AgZn2GaO4 [#121] | GGA-PBEsol | lowest zone-center optical phonon frequency (negative if imaginary) 56.13 1/cm
Nb2NiAl3 [#166] | PET-OMat-S (machine-learned potential) | lowest zone-center optical phonon frequency (negative if imaginary) 123.9 1/cm
AcCuSO6 [#149] | GGA-PBEsol | lowest zone-center optical phonon frequency (negative if imaginary) 110.1 1/cm
Ni2CuGa [#123], on the lattice of Pt2CuGa | PET-OMat-S (machine-learned potential) | lowest zone-center optical phonon frequency (negative if imaginary) 85.01 1/cm
Rb2InBiIBr5 [#1] | r²SCAN | lowest zone-center optical phonon frequency (negative if imaginary) 26.27 1/cm | average high-frequency dielectric constant 4.572 | mean long-wavelength refractive index 2.138
CrCo5 [Cmmm] | PET-OMat-S (machine-learned potential) | lowest zone-center optical phonon frequency (negative if imaginary) 174.8 1/cm
Fe2CoPd2Ni [#99] | GGA-PBEsol | lowest zone-center optical phonon frequency (negative if imaginary) 86.84 1/cm
wurtzite beryllium telluride, at 1 GPa | GFN1-xTB (tight binding) | lowest zone-center optical phonon frequency (negative if imaginary) 87.22 1/cm
In2PbGeTe2 [#8], +3% biaxial strain in the (001) plane, other dimensions held | r2SCAN+rVV10 (remark: doubtful: differences from other cells or methods may come from unequal k-meshes, smearings or other settings) | lowest zone-center optical phonon frequency (negative if imaginary) 27.98 1/cm
Sr2MgZn [#123], +2.25% shear strain between [100] and [001] | PET-OMat-S (machine-learned potential) | lowest zone-center optical phonon frequency (negative if imaginary) 73.45 1/cm
Mg3Ag2Zn [Cmmm] | PET-OMat-S (machine-learned potential) | lowest zone-center optical phonon frequency (negative if imaginary) 35.72 1/cm
LiScPb2O6 [#146], +1.6% uniaxial strain along [11-20] | GGA-PBEsol | lowest zone-center optical phonon frequency (negative if imaginary) 117.6 1/cm
spinel cadmium gallate [#227] | PET-OMat-S (machine-learned potential) | lowest zone-center optical phonon frequency (negative if imaginary) 124.3 1/cm
MnCdZnO3 [#164], on the lattice of MgCdZnO3 | SevenNet-l3i5 (machine-learned potential) | lowest zone-center optical phonon frequency (negative if imaginary) 53.98 1/cm
Mg2Cd2ZnTe5 [#160] | PET-OMat-S+D3(BJ) (machine-learned potential) | lowest zone-center optical phonon frequency (negative if imaginary) 17.60 1/cm
SrMg4Sc [#216], +2.4% uniaxial strain along [110] | HSE06 | lowest zone-center optical phonon frequency (negative if imaginary) 108.3 1/cm
Rb2CaThO4 [P2/m], +2.4% biaxial strain in the (010) plane | r²SCAN | lowest zone-center optical phonon frequency (negative if imaginary) 40.10 1/cm | average high-frequency dielectric constant 3.297 | mean long-wavelength refractive index 1.816
Ba3Ga3Ge2SbO14 [#150] | MACE-MPA-0 (machine-learned potential) | lowest zone-center optical phonon frequency (negative if imaginary) 77.96 1/cm
Cd2Hg3STe4 [#8], -1.6% uniaxial strain along [010] | GGA-PBEsol | lowest zone-center optical phonon frequency (negative if imaginary) 19.19 1/cm
spinel ZnGa2O4 [Fd-3m], -1% uniaxial strain along [111] | GGA-PBEsol | lowest zone-center optical phonon frequency (negative if imaginary) 126.1 1/cm | average high-frequency dielectric constant 4.237 | mean long-wavelength refractive index 2.058 | linear birefringence (e-ray index minus o-ray index) -0.009; vs experimental value: unstrained ZnGa2O4 (Fd-3m): electronic permittivity = 3.78 (single crystal, infrared ellipsometry); unstrained ZnGa2O4 (spinel, Fd-3m): refractive index = 1.948 (single crystal, at 600 nm, ellipsometry)
NbIr3 [#221], +3% uniaxial strain along [110], other dimensions held | GGA-PBEsol | lowest zone-center optical phonon frequency (negative if imaginary) 113.7 1/cm
hcp Al [P63/mmc], +2.4% shear strain between [1-100] and [0001] | LDA | lowest zone-center optical phonon frequency (negative if imaginary) 151.7 1/cm
Rb2Cu2SeTe [#187] | PET-MAD-S 1.6 (machine-learned potential) | lowest zone-center optical phonon frequency (negative if imaginary) 45.12 1/cm
CdPbF6 [#148] | PBEsol+D3 | lowest zone-center optical phonon frequency (negative if imaginary) 45.78 1/cm
Hg4SiGe3Te4 [#156], -2.25% biaxial strain in the (0001) plane, other dimensions held | PET-OMat-S (machine-learned potential) | lowest zone-center optical phonon frequency (negative if imaginary) 37.79 1/cm
GaAl3N4 [#215], -0.75% biaxial strain in the (001) plane | r²SCAN | lowest zone-center optical phonon frequency (negative if imaginary) 244.6 1/cm | mean phonon thermal conductivity κph at a temperature of 300 K 133.9 W/mK | lattice thermal conductivity κ⊥ (normal to c) at 300 K 132.0 W/mK | κph ∥ c at 300 K 137.7 W/mK | Tr(κL)/3 at 300 K with zero isotopic mass variance 141.0 W/mK
GePb2Si2C4Sn [#1] | PET-MAD-S 1.6 (machine-learned potential) | lowest zone-center optical phonon frequency (negative if imaginary) 85.32 1/cm
YCo2Ge2 [#139] | BEEF-vdW | lowest zone-center optical phonon frequency (negative if imaginary) 137.2 1/cm
K2H6GeO6 [#148], on the lattice of K2H6PbO6 | r²SCAN | lowest zone-center optical phonon frequency (negative if imaginary) 93.41 1/cm | average high-frequency dielectric constant 2.420 | mean long-wavelength refractive index 1.556 | linear birefringence (e-ray index minus o-ray index) 0.022
Ge7Sn [#8] | GFN1-xTB (tight binding) | lowest zone-center optical phonon frequency (negative if imaginary) 42.70 1/cm
Y3IrAg2 [P-3m1] | HSE06 | lowest zone-center optical phonon frequency (negative if imaginary) 64.44 1/cm
RuIrAu2 [I-4m2] | r²SCAN | lowest zone-center optical phonon frequency (negative if imaginary) 111.4 1/cm